DFT results

zinc-blende CdS (F-43m) by PBE0 -> bulk modulus 60 GPa; vs expt.: CdS (P63mc): bulk modulus 59 GPa
zinc-blende mercury(II) selenide (F4̄3m, No. 216) by DFT (r2SCAN) -> bulk modulus 50 GPa; vs expt.: bulk modulus 50 GPa (zincblende)
C15 HfV₂ (Fd3̄m, No. 227) by DFT (PBEsol) -> bulk modulus 156 GPa; vs expt.: bulk modulus 117 GPa (sound velocity)
body-centered cubic wolfram by DFT-LDA -> bulk modulus 339 GPa; vs expt.: bulk modulus 311 GPa (bcc, single crystal, 300 K, adiabatic)